| formula | space group | lab value | theory | remark | net magnetic moment μ [μ_B/atom] |
|---|---|---|---|---|---|
| KLa4Se5 | C2/m, No. 12 | - | r2SCAN | - | 0.0 |
| monoclinic tantalum ditelluride | C2/m, No. 12 | - | r2SCAN+rVV10 | - | 0.0 |
| Tm2Ni4Ga3 | Cmce, No. 64 | - | r2SCAN | 4f moments left out | 0.0 |
| La17Bi6InO36 | P1, No. 1 | - | r2SCANh | - | 0.0 |
| Ag2MgMnO4 | P2/m, No. 10 | - | r2SCAN+U | - | 0.0 |
| Cr2Mn3Ga | P-3m1 | - | r2SCAN | - | 0.8 |
| Ta2NbRu3 | Pmma, No. 51 | - | r2SCAN | - | 0.0 |
| La2Ir3Al | R-3m, No. 166 | - | r2SCAN | - | 0.0 |
| Co2V2O7 (cobalt pyrovanadate) | P21/c, No. 14 | - | r2SCAN+U | - | 0.0 |
| ZrMn6AlSn5 | P-6m2, No. 187 | - | r2SCAN | - | 0.0 |
| 1T-chromium ditelluride | - | saturation moment per atom = 0.5667 μB | vdW-DF-cx | the magnetic order is undecided | 0.8 |
| Ti6Fe7Al17 | Fm-3m, No. 225 | - | r2SCAN | - | 0.1 |
| NiBeP | F-43m | - | r2SCAN | - | 0.0 |
| Sr2AuP | P21/m, No. 11 | - | r2SCAN+rVV10 | - | 0.0 |
| ordered In0.5Al0.5Sb | I-42d, No. 122 | - | r2SCAN | - | 0.0 |
| CrMo31O48 | R3, No. 146 | - | r2SCAN+U | - | 0.0 |
| LaYSc2Te6 | P21/c, No. 14 | - | r2SCAN+rVV10 | - | 0.0 |
| MnPd5S | P4/mmm, No. 123 | - | r2SCAN+rVV10 | - | 0.0 |
| ZrAu2 | I4/mmm, No. 139 | - | r2SCAN+rVV10 | the magnetic order is undecided | 0.0 |
| DyPt4As3 | P4/mmm, No. 123 | - | r2SCAN | 4f moments left out | 0.0 |
| Tl2CuNbS4 | C2/c, No. 15 | - | r2SCAN | - | 0.0 |
| In4(P2S6)3 | P21/c, No. 14 | - | r2SCAN+rVV10 | - | 0.0 |
| Ca2GeO4 (calcium orthogermanate) | Pbam, No. 55 | - | HSE06 | - | 0.0 |
| Cu2MnSnTe4 | I-42m, No. 121 | - | r2SCAN+rVV10 | - | 0.0 |
| Tl2CdBr2Cl2 | Ama2, No. 40 | - | r2SCAN+rVV10 | - | 0.0 |
| MgZn4Fe4Rh3O16 | C2/m, No. 12 | - | HSE06 | the magnetic order is undecided | 0.0 |
| BiGa2S4 | P4/nnc, No. 126 | - | r2SCAN+rVV10 | - | 0.0 |
| NiMn31N32 | I4/mmm, No. 139 | - | r2SCAN | - | 0.0 |
| LaAsTe | Pnma, No. 62 | - | r2SCAN+rVV10 | - | 0.0 |
| Ba2CoF6 | I4/mmm | - | r2SCAN | - | 0.0 |
| CuZn3InS5 | P1, No. 1 | - | r2SCAN+rVV10 | - | 0.0 |
| DyNiSi | Pnma, No. 62 | saturation moment per atom = 3.033 μB (polycrystal, in a saturating field, 2 K, SQUID magnetization to 50 kOe) | r2SCAN | 4f moments left out | 0.0 |